Crystal & Space group & Functional & Remark & Result & measured \\
\hline
C$_{14}$H$_{10}$Cl$_{2}$Cu$_{2}$N$_{4}$ & P2$_{1}$/c & HSE & - & calculated direct band gap 1.75 eV; calculated E$_{gap}$ with SO coupling 1.69 eV & - \\
sodium neptunium tin chloride (NaNpSn$_{2}$Cl$_{8}$) & P-1 & HSE & - & calculated direct band gap 3.33 eV & - \\
V3O4F2 & Pc & HSE & - & calculated direct band gap 1.80 eV & - \\
barium aluminum chromium fluoride (Ba$_{2}$AlCr$_{2}$F$_{11}$) & P3$_{2}$ & HSE & - & calculated direct band gap 4.79 eV & - \\
aluminum molybdenum sulfide (AlMo$_{4}$S$_{8}$) & R3m & HSE & - & calculated direct band gap 1.11 eV & - \\
Ac$_{2}$H$_{2}$TeSe & P-3m1 & HSE & - & calculated direct band gap 2.90 eV; calculated E$_{gap}$ with SO coupling 2.65 eV; calculated min. direct gap (incl. SOC) 2.65 eV & - \\
francium rhenium oxide (FrReO$_{4}$) & I4$_{1}$/a & HSE & - & calculated direct band gap 5.96 eV; calculated E$_{gap}$ with SO coupling 5.83 eV; calculated min. direct gap (incl. SOC) 5.83 eV & - \\
thallium cadmium fluoride (Tl$_{2}$CdF$_{8}$) & C2/m & HSE & - & calculated direct band gap 3.58 eV; calculated E$_{gap}$ with SO coupling 3.57 eV; calculated min. direct gap (incl. SOC) 3.57 eV & - \\
Ba2Te3 & P-1 & HSE & - & calculated direct band gap 1.45 eV; calculated E$_{gap}$ with SO coupling 1.41 eV; calculated min. direct gap (incl. SOC) 1.41 eV & - \\
ilmenite NaSbO$_{3}$ & - & HSE & - & calculated direct band gap 4.86 eV; calculated E$_{gap}$ with SO coupling 4.69 eV; calculated min. direct gap (incl. SOC) 4.85 eV & band gap 3.6 eV (ilmenite) \\
lithium nickel oxide (LiNi$_{2}$O$_{4}$) & Imma & HSE & - & calculated direct band gap 2.43 eV & - \\
VIrZn2 & F-43m & r²SCAN & - & calculated direct band gap 0.91 eV; calculated E$_{gap}$ with SO coupling 0.28 eV & - \\
sodium strontium iridium oxide (NaSr$_{3}$IrO$_{6}$) & R-3c & HSE & - & calculated direct band gap 1.41 eV & - \\
C$_{16}$H$_{9}$N$_{3}$O$_{2}$S$_{2}$ & P2$_{1}$ & r2SCAN+rVV10 & - & calculated direct band gap 1.59 eV & - \\
C$_{16}$H$_{13}$Br$_{4}$N & P-1 & HSE & - & calculated direct band gap 3.44 eV; calculated E$_{gap}$ with SO coupling 3.39 eV & - \\
CaLaOsO6 & P312 & HSE & - & calculated direct band gap 0.85 eV & - \\
C$_{13}$H$_{24}$OS$_{2}$ & P2$_{1}$ & HSE & - & calculated direct band gap 5.79 eV; calculated E$_{gap}$ with SO coupling 5.70 eV & - \\
CsCaTbCl6 & P312 & HSE & 4f levels left out & calculated direct band gap 7.01 eV & - \\
Rb3PaSe4 & Cmmm & HSE & - & calculated direct band gap 2.42 eV; calculated E$_{gap}$ with SO coupling 1.97 eV; calculated min. direct gap (incl. SOC) 2.19 eV & - \\
potassium neptunium titanium oxide (K$_{2}$Np$_{3}$TiO$_{12}$) & R-3m & HSE & - & calculated direct band gap 3.38 eV & - \\
strontium yttrium iridium oxide (SrY$_{2}$IrO$_{6}$) & P2$_{1}$/c & HSE & - & calculated direct band gap 1.76 eV & - \\
C$_{4}$H$_{8}$ClN$_{3}$O & P2$_{1}$/c & r2SCAN+rVV10 & - & calculated direct band gap 4.36 eV & - \\
cubic Sc$_{2}$O$_{3}$ & Ia-3 & HSE & - & calculated direct band gap 5.69 eV; calculated E$_{gap}$ with SO coupling 5.68 eV & band gap 6.3 eV (bixbyite), band gap 5.7 eV \\
BaGa2SiSe6 & P1 & HSE & - & calculated direct band gap 3.21 eV; calculated E$_{gap}$ with SO coupling 2.98 eV & BaGa2SiSe6 (alloy, R3): band gap 2.88 eV; BaGa2SiSe6 (trigonal, R3): band gap 2.88 eV \\